According to PET-OMAD-S (machine-learned potential), orthorhombic Si<sub>2</sub>N<sub>2</sub>O (disilicon dinitride oxide) [Cmc2<sub>1</sub>, #36] (P = 8 GPa) (remark: without LO-TO splitting) has a highest phonon wavenumber at q = 0 (without LO–TO splitting) of 1060 cm^-1.

At the LDA level, cubic SrTiO3 [Pm-3m] (remark: without LO-TO splitting) shows a highest phonon wavenumber at q = 0 (without LO–TO splitting) of 559 cm^-1. In experiments on it, the highest zone-centre phonon is 544 cm⁻¹ (cubic perovskite, single crystal, 300 K, infrared ellipsometry).

According to PBEsol, orthorhombic MoVN<sub>2</sub> [Pmm2, #25] (remark: without LO-TO splitting) has a highest phonon wavenumber at q = 0 (without LO–TO splitting) of 643 cm^-1.

At the MACE-MPA-0 (machine-learned potential) level, monoclinic LaPb<sub>2</sub>TaO<sub>6</sub> [C2/m, #12] (remark: without LO-TO splitting) shows a highest phonon wavenumber at q = 0 (without LO–TO splitting) of 714 cm^-1.

According to PBEsol, a nanosheet of GeSb<sub>2</sub>SeTe<sub>3</sub> (remark: without LO-TO splitting) has a highest phonon wavenumber at q = 0 (without LO–TO splitting) of 187 cm^-1.

According to revPBE+D3(BJ), cubic Ca<sub>3</sub>BaO [Pm-3m, #221] (remark: without LO-TO splitting) has a highest phonon wavenumber at q = 0 (without LO–TO splitting) of 218 cm^-1.

At the MACE-MPA-0 (machine-learned potential) level, orthorhombic Hf<sub>3</sub>Zr<sub>2</sub>CN<sub>4</sub> [Immm, #71] (remark: without LO-TO splitting) shows a highest phonon wavenumber at q = 0 (without LO–TO splitting) of 544 cm^-1.

According to PBE+D3(BJ)-ATM, tetragonal ScPO<sub>4</sub> (scandium(III) phosphate) [I-4, #82] (remark: without LO-TO splitting) has a highest phonon wavenumber at q = 0 (without LO–TO splitting) of 1038 cm^-1.

According to SevenNet-l3i5 (machine-learned potential), hexagonal SrAuBi [P6<sub>3</sub>/mmc, #194] (-0.5% biaxial strain parallel to (10-10)) (remark: without LO-TO splitting) has a highest phonon wavenumber at q = 0 (without LO–TO splitting) of 91 cm^-1.

At the PBE level, trigonal GaAl<sub>2</sub>Sb<sub>3</sub> [P3m1, #156] (-2.4% [0001] uniaxial strain) (remark: without LO-TO splitting) shows a highest phonon wavenumber at q = 0 (without LO–TO splitting) of 323 cm^-1.

At the SevenNet-0 (machine-learned potential) level, tetragonal PbSi<sub>2</sub>N<sub>4</sub> [I-42d, #122] (remark: without LO-TO splitting) shows a highest phonon wavenumber at q = 0 (without LO–TO splitting) of 808 cm^-1.

According to PBEsol, δ-titanium(III) nitride (+0.75% biaxial strain parallel to (001)) (remark: without LO-TO splitting) has a highest phonon wavenumber at q = 0 (without LO–TO splitting) of 544 cm^-1.